r2SCAN0 predicts that Ga2Sn2S5 (space group Pna21) has a calculated smallest direct gap of 3.29 eV. B3LYP gives Ce<sub>3</sub>Ga<sub>3</sub>Ge<sub>2</sub>O<sub>10</sub>S<sub>3</sub> (space group P-62c, No. 190) (single point on the r2SCAN geometry) a calculated smallest direct gap of 3.30 eV. HSE06, corrected for spin-orbit coupling gives CsSbSe<sub>2</sub> (space group P2<sub>1</sub>/c, No. 14) a calculated smallest direct gap of 2.13 eV. HSEsol gives osmium tetroxide (space group C2/c, No. 15) a calculated smallest direct gap of 5.10 eV. G0W0@r2SCAN, plus r2SCAN's shift by spin-orbit coupling gives sodium indate (space group R-3m, No. 166) (single point on the r2SCAN geometry) a calculated smallest direct gap of 4.31 eV. Experiment gives it a band gap of 3.9 eV (powder). revPBE predicts that Pb<sub>7</sub>O<sub>4</sub>(BO<sub>3</sub>)Br<sub>3</sub> (space group C2/c, No. 15) (remark: it relaxed far from the starting structure) has a calculated smallest direct gap of 2.38 eV. BEEF-vdW gives chromium(II) fluoride (space group P2<sub>1</sub>/c, No. 14) a calculated smallest direct gap of 1.03 eV. HSE06 predicts that antifluorite magnesium plumbide has a calculated smallest direct gap of 0.63 eV. HISS gives beta-cadmium tellurite (single point on the r2SCAN geometry) a calculated smallest direct gap of 4.49 eV. DD-r2SCANH predicts that sellaite (magnesium fluoride) (single point on the r2SCAN geometry) has a calculated smallest direct gap of 13.74 eV. In experiments on it, the band gap is 12.4 eV (reflectance). B3LYP gives half-Heusler LiCdP (space group F-43m, No. 216) (single point on the r2SCAN geometry) a calculated smallest direct gap of 1.70 eV. As measured, LiCdP (F-43m) has a band gap of 1.3 eV (half-Heusler). HSEsol predicts that B2 cesium iodide has a calculated smallest direct gap of 4.89 eV. When it is measured, the band gap is 6.2 eV. QSGW with the vertex gives K3B6O10Br (space group R3m) (on the r2SCAN structure) a calculated smallest direct gap of 9.27 eV. PBE predicts that CsOH (space group Cmc21) has a calculated smallest direct gap of 3.58 eV. r2SCAN predicts that KLuW2O8 (space group C2/c) has a calculated smallest direct gap of 4.01 eV. HSE06+D3 predicts that beta-gallium oxide has a calculated smallest direct gap of 4.35 eV. Measurements on Ga2O3 (C2/m) find a smallest direct gap of 4.9 eV (β, ARPES). G0W0@HSE06 predicts that NaSmP<sub>2</sub>S<sub>6</sub> (space group P2<sub>1</sub>/c, No. 14) (single point on the r2SCAN geometry) (remark: 4f levels left out) has a calculated smallest direct gap of 4.77 eV. G0W0@PBE predicts that rhombohedral antimony telluride (space group R-3m, No. 166) (structure from r2SCAN with the rVV10 vdW correction) has a calculated smallest direct gap of 0.39 eV. r2SCANh predicts that marcasite FeTe2 (space group Pnnm) (on the r2SCAN structure) has a calculated smallest direct gap of 1.45 eV. PBE0 gives marcasite-type ruthenium diarsenide (single point on the r2SCAN geometry) a calculated smallest direct gap of 2.21 eV. r2SCANh predicts that SnP<sub>2</sub>S<sub>6</sub> (space group R3, No. 146) has a calculated smallest direct gap of 2.42 eV. CAM-B3LYP predicts that NaBaP<sub>3</sub>O<sub>9</sub> (space group P2<sub>1</sub>2<sub>1</sub>2<sub>1</sub>, No. 19) (single point on the r2SCAN geometry) has a calculated smallest direct gap of 10.65 eV. r2SCAN0 predicts that EuMg<sub>2</sub>Sb<sub>2</sub> (space group P-3m1, No. 164) has a calculated smallest direct gap of 2.79 eV. SCAN predicts that CsO₁₂Se₂Ta₃ (space group P-3m1, trigonal) has a calculated smallest direct gap of 3.10 eV.